Computed values

In the lab, LiF (Fm-3m) at ambient pressure shows a volume of 8.17 Å³/atom (diffraction).
Q: What does WC give for LiF (Fm-3m) (at 10 GPa)?
A: The volume is 7.5 Å³ per atom.

As measured, TiO2 (P42/mnm) has a volume of 10.38 Å³/atom (diffraction).
Task: estimate the Buckingham (force field) result for TiO2 (Pnma) (remark: doubtful: it relaxed to a cell whose proportions differ from the given one's by over 8%).
Answer: volume 17.2 Å³ per atom

Q: What does MACE-MPA-0 (machine-learned potential) give for ordered ScGa0.5Al0.5O3 (Cm)?
A: The volume is 11.1 Å³ per atom.

In experiments on SiO2 (C2221), the volume is 15.08 Å³/atom (diffraction).
Task: estimate the PBE result for SiO2 (C2221).
Answer: volume 15.7 Å³ per atom

Task: estimate the PBE result for CrFeBSb (Pmn21).
Answer: volume 13.8 Å³ per atom

Task: estimate the PET-MAD-S 1.6 (machine-learned potential) result for ordered Ga0.4Al0.6 (C2/m) ((001) biaxial strain, ε = -1.2%).
Answer: volume 16.2 Å³ per atom

As measured, GaN (P63mc) has a volume of 11.52 Å³/atom (diffraction).
Task: estimate the rev-vdW-DF2 result for GaN (P63/mmc).
Answer: volume 15.8 Å³ per atom

Task: estimate the PBE result for Al2GaLuS6 (R3).
Answer: volume 19.5 Å³ per atom

Task: estimate the MACE-MPA-0 (machine-learned potential) result for RuV2TiO6 (R3) ((0001) biaxial strain, ε = +1%).
Answer: volume 10.7 Å³ per atom

Q: What does rVV10 give for MoSnS4 (P-6m2)?
A: The volume is 20.7 Å³ per atom.

Task: estimate the r2SCAN result for ordered InP0.25As0.25Sb0.5 (P3m1) ((0001) biaxial strain, ε = -2.25%).
Answer: volume 30.1 Å³ per atom

Q: What does SevenNet-0 (machine-learned potential) give for AlGa2ScO6 (R3)?
A: The volume is 10.1 Å³ per atom.

Task: estimate the PBE+D3(BJ) result for AlB7N8 (Cmm2) (-1% uniaxial strain along [100]).
Answer: volume 9.3 Å³ per atom

Q: What does r2SCAN give for ordered Ta0.5Nb1.5CN (I4/mmm) ((001) biaxial strain, ε = -1.5%)?
A: The volume is 10.7 Å³ per atom.

Q: What does PET-OMat-S (machine-learned potential) give for SnPbSSe (Amm2) (at 2 gigapascals)?
A: The volume is 26.0 Å³ per atom.

Q: What does PET-OMat-S (machine-learned potential) give for InGaP2 (P3m1)?
A: The volume is 23.6 Å³ per atom.

Q: What does SevenNet-l3i5 (machine-learned potential) give for ordered Sr0.5Ba0.5RuO3 (I-42m)?
A: The volume is 13.1 Å³ per atom.

Task: estimate the r2SCAN result for MoTaN2 (P63/mmc) ((10-10) biaxial strain, ε = -1.5%).
Answer: volume 10.2 Å³ per atom

Q: What does PET-OMAD-S (machine-learned potential) give for GeSi2N4 (Pm) (at 4.5 gigapascals)?
A: The volume is 10.9 Å³ per atom.

Q: What does PET-OMat-S (machine-learned potential) give for AlInY3N5 (Cm)?
A: The volume is 13.6 Å³ per atom.

Q: What does SevenNet-0 (machine-learned potential) give for Zr2TiSiO8 (I-4)?
A: The volume is 10.6 Å³ per atom.

Q: What does SevenNet-0 (machine-learned potential) give for Ti4TeSe3 (P-6m2)?
A: The volume is 18.2 Å³ per atom.

Task: estimate the PET-OMat-S+D3(BJ) (machine-learned potential) result for In3GaSe3S (P3m1) (+1.2% biaxial strain in the (0001) plane).
Answer: volume 27.7 Å³ per atom

Task: estimate the PBE result for EuGa2S2Se2 (Pm) (-1.5% biaxial strain in the (001) plane).
Answer: volume 24.7 Å³ per atom